Computed values

MACE-MPA-0 (machine-learned potential) run on Al₇Rh₃MoW (P312) finished: second-order elastic constant C44 = 72.39 GPa, Poisson's ratio (Hill) = 0.318, longitudinal wave speed c_L in a polycrystal = 5.797 km s⁻¹, isotropic aggregate V_S = 2.994 km s⁻¹, Θ_D (elastic) = 407.4 K
DFT (PBEsol) run on AlTlCaN₂ (Cm) finished: E_form = -0.55 eV per atom
GW (G₀W₀@LDA) run on Janus SnSSe, pressure: 0.5 GPa finished: calculated band gap = 1.11 eV; vs experiment: SnSSe (alloy, P-3m1): band gap 1.59 eV (nanostructure, diffuse reflectance)
DFT (PBE) run on Sn₆Cu₅Au (C2/m) finished: E_form = 0.02 eV per atom
DFT (PBE) run on HfZrO4 (P21/m), -1% biaxial strain in the (010) plane finished: unit-cell edge length a = 5.201 Å, unit-cell parameter b = 3.636 Å, length of lattice vector c = 7.137 Å, density = 8.212 g/cm³, mean nearest-neighbour distance = 2.068 Å, distance from hafnium to the closest atom in its first coordination shell = 2.057 Å
DFT (r2SCAN) run on TaNb3C3 (R3m), +1.5% biaxial strain in the (0001) plane, other dimensions held finished: density of electronic states g(E) within roughly 0.2 eV on either side of the Fermi level = 0.292 states/eV per atom, strain energy = 11.19 meV atom⁻¹, mean in-plane stress σ_∥ (positive = tensile) = 9.257 GPa
DFT (PBE) run on ordered In₀.₅Ga₀.₅Sb₀.₂₅As₀.₇₅ (R3m) finished: E_form = -0.20 eV per atom
PBE+U run on Mn₂BaSb₂O₈ (R3̄) finished: E_form = -2.08 eV per atom
SCAN run on WNbHfC₃ (P3m1) finished: calculated band gap = 0.00 eV
BLYP run on NaAs (P4/mmm) finished: density of electronic states g(E) within roughly 0.2 eV on either side of the Fermi level = 0.358 states/eV per atom, average electron speed at the Fermi level = 9.912 10⁵ m/s, ΔE (vs. P212121 phase) = 156.2 meV atom⁻¹
DFT (LDA) run on Al₂Ga₃BN₆ (Cm) finished: calculated band gap = 3.19 eV
DFT (PBEsol) run on Ti₂CrMnO₆ (R3) (remark: not the ground state) finished: E_form = -2.48 eV per atom
PW91 run on ordered MoSe₀.₅S₁.₅, 2D slab, biaxial in-plane strain ε = -0.8% finished: ionization energy = 5.80 eV
DFT (PBE) run on Ni₃RuSi₈ (Cmmm) finished: E_form = -0.34 eV per atom
RPBE run on ordered HfGa₀.₇₅Al₀.₂₅ (Pmmm) finished: E_form = -0.36 eV per atom
WC run on Zn₂AsI (R3m), +2% biaxial strain parallel to (0001) finished: mean atomic volume = 27.5 Å³ per atom